{"compound": "Pd7Al", "space_group": "#139", "system": "(001) biaxial strain, ε = +0.8%", "method": "MACE-MPA-0 (machine-learned potential)", "cell volume per atom [Å3/atom]": 15.2}
{"compound": "BAlN2", "space_group": "#29", "system": "(001) biaxial strain, ε = -3%", "method": "TPSS", "cell volume per atom [Å3/atom]": 7.6}
{"compound": "Cs4MgCdSn2", "space_group": "#12", "method": "PET-MAD-S 1.6+D3(BJ) (machine-learned potential)", "cell volume per atom [Å3/atom]": 45.8}
{"compound": "Ru2B3", "space_group": "P63/mmc", "method": "PET-OMat-S (machine-learned potential)", "cell volume per atom [Å3/atom]": 9.5, "experimental value": "volume = 9.36 Å³/atom (diffraction)"}
{"compound": "Cs5AuAsP", "space_group": "#160", "method": "r²SCAN", "cell volume per atom [Å3/atom]": 39.3}
{"compound": "Ti3MoCo2Si2Ge", "space_group": "#6", "method": "GGA-PBEsol", "cell volume per atom [Å3/atom]": 13.5}
{"compound": "monoclinic Cu2SiS3", "system": "under 5 GPa", "method": "HSE", "cell volume per atom [Å3/atom]": 16.9}
{"compound": "ordered TaGa0.75Al0.25", "space_group": "#25", "method": "GGA-PBEsol", "cell volume per atom [Å3/atom]": 16.0}
{"compound": "Pt10GaPb", "space_group": "#47", "method": "r²SCAN", "cell volume per atom [Å3/atom]": 15.8}
{"compound": "ZnGeO3", "space_group": "Amm2", "method": "rigid-ion Morse (force field)", "cell volume per atom [Å3/atom]": 14.0}
{"compound": "VCo3", "space_group": "P63/mmc", "system": "-3% biaxial strain in the (0001) plane", "method": "PET-OMat-S (machine-learned potential)", "cell volume per atom [Å3/atom]": 10.4, "experimental value": "unstrained VCo3 (P6/mmm): volume = 11.21 Å³/atom (diffraction)"}
{"compound": "B1 indium(III) nitride", "system": "under 1 GPa", "method": "rSCAN", "cell volume per atom [Å3/atom]": 12.5, "experimental value": "InN (P63mc) at ambient pressure: volume = 15.39 Å³/atom (diffraction)"}
{"compound": "Ag3Zn2F7", "space_group": "#139", "system": "under 16 GPa", "method": "CHGNet 0.3.0 (machine-learned potential)", "cell volume per atom [Å3/atom]": 12.0}
{"compound": "Hf2ReS3Se3", "space_group": "Cm", "system": "+0.5% biaxial strain in the (001) plane", "method": "r2SCAN+D3(BJ)", "cell volume per atom [Å3/atom]": 21.9}
{"compound": "Na2CuAsO4", "space_group": "P1", "method": "GGA-PBEsol", "cell volume per atom [Å3/atom]": 13.6}
{"compound": "Ir2Pt3", "space_group": "R-3m", "method": "PET-OMat-S (machine-learned potential)", "cell volume per atom [Å3/atom]": 15.2}
{"compound": "Ag6AlIn3", "space_group": "Cm", "method": "PET-OMAD-S (machine-learned potential)", "cell volume per atom [Å3/atom]": 18.4}
{"compound": "Ca2Sr2SiGe", "space_group": "#115", "method": "GGA-PBEsol", "cell volume per atom [Å3/atom]": 33.0}
{"compound": "Sc5BiSe4", "space_group": "#71", "system": "(001) biaxial strain, ε = +1%", "method": "r²SCAN", "cell volume per atom [Å3/atom]": 22.0}
{"compound": "C6H4N2O4", "space_group": "P21/c", "method": "LDA", "cell volume per atom [Å3/atom]": 9.5, "experimental value": "volume = 10.42 Å³/atom (diffraction)"}
{"compound": "Ti7Mn2", "space_group": "#12", "system": "(001) biaxial strain, ε = -1.6%", "method": "OFR2", "cell volume per atom [Å3/atom]": 14.9}
{"compound": "ScSb2", "space_group": "#129", "method": "r²SCAN", "cell volume per atom [Å3/atom]": 24.9}
{"compound": "W2HfS2Se2Te2", "space_group": "#156", "method": "r2SCAN+D3(BJ)", "cell volume per atom [Å3/atom]": 22.2}
{"compound": "In2SnSi3O11", "space_group": "#1", "method": "r2SCAN+D3(BJ)", "cell volume per atom [Å3/atom]": 13.9}